PBEsol predicts that tetragonal VOsPt2 in P4/mmm, tetragonal has a magnetic moment per atom of 0.07 μB/atom. As measured, unstrained Nb3In (Pm-3n) has a volume of 18.64 Å³/atom (diffraction). r2SCAN gives Nb3In in Pm-3n (+1% biaxial strain in the (110) plane) a volume of 18.7 A^3/atom. PBEsol predicts that cubic LiZrPdAl in F-43m, cubic has a conduction-band effective mass of 1.06 m₀. PET-OMAD-S+D3(BJ) (machine-learned potential) gives rhombohedral Sr4As2HBr in R-3m, rhombohedral a lowest q = 0 optical phonon frequency ν_opt (minus sign if imaginary) of 51.03 cm-1. r2SCAN predicts that CaInAsO in P63mc has a ΔE_f of -1.63 eV per atom. PBEsol predicts that rhombohedral C3Si7 in R3m, rhombohedral has a ΔE_f of 0.26 eV per atom. r2SCAN+rVV10 predicts that triclinic W2O2I3Br5 in P1, triclinic (remark: doubtful: the cell and its end members may not have kept one structure) has an E_mix (ref. WOBr4 and WOI4, both I4) of 4.795 meV/atom. HSE06 predicts that tetragonal NaCuC2 in P4/mmm, tetragonal (under biaxial strain of +2% in the (110) plane) has a computed band gap E_g of 2.13 eV. rVV10 gives monoclinic As3PS6 in P21, monoclinic a volume of 23.8 A^3/atom. SevenNet-l3i5 (machine-learned potential) gives trigonal ScInAl2O6 in P-3m1, trigonal a c44 of 118.5 GPa, a Hill-averaged Poisson ratio of 0.291, a longitudinal wave velocity of the polycrystalline aggregate of 8.068 km s⁻¹, a polycrystalline transverse sound velocity of 4.383 km s⁻¹ and a Θ_D (elastic) of 656.4 K. r2SCAN predicts that tetragonal In3Sn in I4/mmm, tetragonal (remark: doubtful) has a DOS within ~0.2 eV of E_F of 0.415 states/eV per atom. r2SCAN gives monoclinic Cu2CoCrO4 in C2/m, monoclinic a ΔE_f of -1.43 eV per atom.